MgPb3S4 (C2/m) | r²SCAN | E_form -0.88 eV per atom
C10H16N4O4 (P2_1/c), at 1 GPa | PET-OMat-S+D3(BJ) (machine-learned potential) (remark: without LO-TO splitting) | highest Γ-point phonon frequency 3135 cm^-1
C14F8S2 (P2_1/c) | HSE06+D3 | computed direct gap Eg,dir 3.666 eV
Sc4GeTe3 (Cmmm), Immm order with 42% unlike pairs | MACE-MPA-0 (machine-learned potential) | GH 38.63 GPa | polycrystalline Young's modulus (Hill) 95.68 GPa | Γ-point frequency of the computational cell's topmost phonon branch 220.1 cm^-1 | energy relative to the Cmmm ordering 0.000 meV per atom | Hill-averaged Poisson ratio 0.239 | isotropic aggregate VP 4.593 km s⁻¹
Ca4Sn3O10 (I4/mmm) | GGA-PBEsol | conduction-band effective mass 0.32 m₀
CsHgZnSe2 (Cmme) | r²SCAN | cell volume per atom 32.8 A^3/atom
MnGeSe3 (Cmcm) | GGA-PBEsol | E_form -0.15 eV per atom
BiTlSeTe (P-6m2) | LDA | cell volume per atom 30.0 A^3/atom
C4H12CdI2N4O4 (Fdd2) | r2SCAN+D3(BJ) | computed band gap 4.10 eV
BaZrAs2 (P6_3/mmc), +1% biaxial strain in the (10-10) plane, other dimensions held | PET-MAD-S 1.6 (machine-learned potential) | total energy per atom referenced to zero strain 2.748 meV per atom | direction-averaged in-plane stress σip (positive for tension) 1.583 GPa
VW3S7Te (P3m1) | optB86b-vdW | density of states N(E) averaged over approximately EF ± 0.4 eV 0.188 states/eV per atom | electron spin polarization in an energy window around EF -22.48 % | largest on-site spin moment 0.746 μ_B
IrIn2BiO8 (Cmmm), +0.8% biaxial strain in the (001) plane | GGA-PBEsol | density of states N(E) averaged over approximately EF ± 0.4 eV 0.284 states/eV per atom | electron spin polarization in an energy window around EF 10.89 % | largest on-site spin moment 0.804 μ_B | total energy per atom referenced to zero strain 1.026 meV per atom | direction-averaged in-plane stress σip (positive for tension) 2.005 GPa
UAs (Pm-3m) | r²SCAN | density of states N(E) averaged over approximately EF ± 0.2 eV 0.639 states/eV per atom | average vF 1.593 10⁵ m/s | electron spin polarization in an energy window around EF 90.49 % | largest on-site spin moment 2.792 μ_B; vs lab value: UAs (Fm-3m): ordered moment 2.25 μB (for U)
Hg2Zn2SSe3 (R3m) | GGA-PBEsol | E_form -0.40 eV per atom
B1 CdO | GGA-PBEsol | density of states N(E) averaged over approximately EF ± 0.2 eV 0.236 states/eV per atom | average vF 2.310 10⁵ m/s
Co6Pt2FeNi (Amm2) | EAM (force field) | bulk modulus B 192 GPa
RuAgF6 (R-3), +2.4% uniaxial strain along [0001], other dimensions held | HSE | largest on-site spin moment 2.272 μ_B | total energy per atom referenced to zero strain -0.284 meV per atom | uniaxial stress (tension positive) 0.360 GPa
GaScAl2N4 (I-4m2) | HSE | computed direct gap Eg,dir 3.280 eV | hole eff. mass (directional harmonic avg.) 0.440 m₀
gamma-Ni, +0.5% biaxial strain in the (110) plane | ADP (force field) | total energy per atom referenced to zero strain 0.610 meV per atom | direction-averaged in-plane stress σip (positive for tension) 1.782 GPa
Pd3Se (Cmcm) | MACE-MPA-0 (machine-learned potential) | lowest q = 0 optical phonon frequency ν_opt (minus sign if imaginary) 28.03 cm^-1
La5AgS8 (I-4) | r²SCAN | cell volume per atom 23.7 A^3/atom
HfSnW2O10 (Cm) | GGA-PBEsol | E_form -2.30 eV per atom
Tl2MnF4 (I4/mmm) | WC | E_form -2.14 eV per atom
delta-VPO5, +2% uniaxial strain along [001], other dimensions held | DD-r2SCANH | computed band gap 4.49 eV
Na2SnS2Te (Imm2), on the lattice of Ag2SnS2Te | PBEsol0 | computed band gap 3.20 eV
TlLiIrCl6 (P312) | r²SCAN | density of states N(E) averaged over approximately EF ± 0.2 eV 0.586 states/eV per atom
GeClBr (C2/m), at 2 GPa | GLLB-SC | conduction-band effective mass 0.49 m₀
BaRuPtO6 (P312) | r²SCAN | cell volume per atom 15.1 A^3/atom
Pb3O4 (Pbam) | HSE | lattice parameter along the a axis 7.143 angstrom | length of lattice vector b 9.945 angstrom | unit-cell edge length c 3.438 angstrom | volumetric mass density 9.322 g/cc | avg. NN distance rNN 2.204 angstrom | shortest Pb–neighbor distance in the first coordination shell 2.143 angstrom; vs lab value: Pb3O4 (minium, tetragonal, P42/mbc): density 8.9 g/cm³
Mg2Cd2ZnSe5 (Imm2), on the lattice of Mg2Cd2ZnS5 | r²SCAN | computed band gap 2.36 eV
CeNi (Pm-3m) | GGA-PBEsol | bulk modulus B 89 GPa; vs lab value: CeNi (Cmcm): bulk modulus 25 GPa (295 K, powder X-ray diffraction under pressure)
fluorite-type SrCl2 (Fm-3m) | LDA | cell volume per atom 26.1 A^3/atom; vs lab value: volume 28.23 Å³/atom (diffraction)